{"compound": "gahnite (Al2ZnO4)", "system": "at 6 GPa", "method": "HSE06@PBE", "calculated E_gap [eV]": 6.20}
{"compound": "cubic perovskite HgCsF3", "space_group": "#221", "method": "HSE06@PBE", "calculated E_gap [eV]": 2.58}
{"compound": "NbTaMoC3", "space_group": "#107", "method": "PBEsol", "calculated E_gap [eV]": 0.00}
{"compound": "SrCa2NSb", "space_group": "P4/mmm", "method": "LAK", "calculated E_gap [eV]": 0.49}
{"compound": "ZnSe", "method": "HSE06@PBE", "calculated E_gap [eV]": 2.36, "lab value": "band gap = 2.8 eV (cubic)"}
{"compound": "Na2Te", "space_group": "#225", "system": "-2% uniaxial strain along [001]", "method": "GW (G₀W₀@PBE)", "calculated E_gap [eV]": 3.48}
{"compound": "rock salt PbS", "method": "HSE06@PBE", "calculated E_gap [eV]": 0.62, "lab value": "band gap = 0.41 eV (cubic, 298 K)"}
{"compound": "HfZrC", "space_group": "#160", "method": "LDA", "calculated E_gap [eV]": 0.00}
{"compound": "MoP", "space_group": "P-6m2", "system": "at 6 GPa", "method": "PBE", "calculated E_gap [eV]": 0.00, "lab value": "MoP (P-6m2) at ambient pressure: band gap = 0 eV (a metal, no gap)"}
{"compound": "D022 Al3Ti", "space_group": "#139", "method": "vdW-DF-cx", "calculated E_gap [eV]": 0.00, "lab value": "Al3Ti (phase not stated): band gap = 0 eV (metallic, no gap)"}
{"compound": "Ba2PI", "space_group": "#166", "method": "HSE06@PBE", "calculated E_gap [eV]": 1.89}
{"compound": "AlBAs2", "space_group": "#115", "system": "+2% biaxial strain in the (001) plane", "method": "PBEsol", "calculated E_gap [eV]": 0.57}
{"compound": "Ge2SiC", "space_group": "#115", "system": "+3% biaxial strain in the (001) plane, other dimensions held", "method": "LDA", "calculated E_gap [eV]": 0.00}
{"compound": "AlGa2BN4", "space_group": "#111", "system": "+1.5% biaxial strain in the (001) plane", "method": "r2SCAN+D4", "calculated E_gap [eV]": 3.31}
{"compound": "TiNbCP", "space_group": "P4/mmm", "method": "AM05", "calculated E_gap [eV]": 0.00}
{"compound": "PtZrSi", "space_group": "#216", "method": "GW (G₀W₀@PBE)", "calculated E_gap [eV]": 1.71}
{"compound": "ZnTe", "space_group": "F-43m", "method": "GW (G₀W₀@PBE)", "calculated E_gap [eV]": 2.27, "lab value": "band gap = 2.28 eV (zincblende, 300 K)"}
{"compound": "ordered In0.75Ga0.25P", "space_group": "#215", "method": "LDA", "calculated E_gap [eV]": 0.60, "lab value": "In0.75Ga0.25P (P63mc): band gap = 1.6 eV (nanostructure, 10 K, photoluminescence assigned to band-to-band emission)"}
{"compound": "hexagonal LaBr3", "method": "PBEsol", "calculated E_gap [eV]": 3.22, "lab value": "band gap = 5.9 eV"}
{"compound": "perovskite MgKF3", "space_group": "#221", "method": "PBE", "calculated E_gap [eV]": 7.33}
{"compound": "cubic BAs", "space_group": "#216", "system": "-3% biaxial strain in the (001) plane", "method": "GW (G₀W₀@PBE)", "calculated E_gap [eV]": 1.36, "lab value": "unstrained BAs (zincblende, F-43m): band gap = 1.82 eV"}
{"compound": "La2O2Te", "space_group": "#139", "method": "HSE06@PBE", "calculated E_gap [eV]": 3.05}
{"compound": "InAlP2", "space_group": "P-4m2", "system": "+1.6% uniaxial strain along [110]", "method": "PBE", "calculated E_gap [eV]": 1.51, "lab value": "In0.5Al0.5P (zincblende random alloy, F-43m): smallest direct gap = 2.6 eV (film, low-temperature optical absorption)"}
{"compound": "beta-cristobalite SiO2", "space_group": "I-42d", "system": "+2.25% biaxial strain in the (001) plane, other dimensions held", "method": "HSE06@PBE", "calculated E_gap [eV]": 7.55, "lab value": "unstrained SiO2 (quartz, P3121): band gap = 9.0 eV (approximate)"}
{"compound": "ordered Ge0.25Si0.75", "space_group": "#156", "system": "-3% biaxial strain in the (0001) plane, other dimensions held", "method": "TASK", "calculated E_gap [eV]": 0.79}
{"compound": "alpha-CaF2", "system": "+0.5% uniaxial strain along [001]", "method": "HSE06@PBE", "calculated E_gap [eV]": 9.46, "lab value": "unstrained CaF2 (Fm-3m): band gap = 11.8 eV (indirect)"}
{"compound": "NbTiGe", "space_group": "#156", "method": "PBE", "calculated E_gap [eV]": 0.00}
{"compound": "MgO", "method": "GW (G₀W₀@PBE)", "calculated E_gap [eV]": 7.18, "lab value": "band gap = 7.8 eV (magnesia)"}
{"compound": "PbCd2S3", "space_group": "#119", "system": "on the lattice of Cd2HgS3", "method": "LDA", "calculated E_gap [eV]": 1.03}
{"compound": "rock-salt PbTe", "space_group": "Fm-3m", "method": "HSE06", "calculated E_gap [eV]": 1.15, "lab value": "band gap = 0.32 eV (298 K)"}
{"compound": "CdCl2", "space_group": "R-3m", "system": "+1.2% biaxial strain in the (0001) plane", "method": "HSE06@PBE", "calculated E_gap [eV]": 4.66, "lab value": "unstrained CdCl2 (R-3m): band gap = 6.4 eV (single crystal, near-normal-incidence reflectance)"}
{"compound": "GaIn2P3", "space_group": "#119", "method": "HSE06@PBE", "calculated E_gap [eV]": 1.57}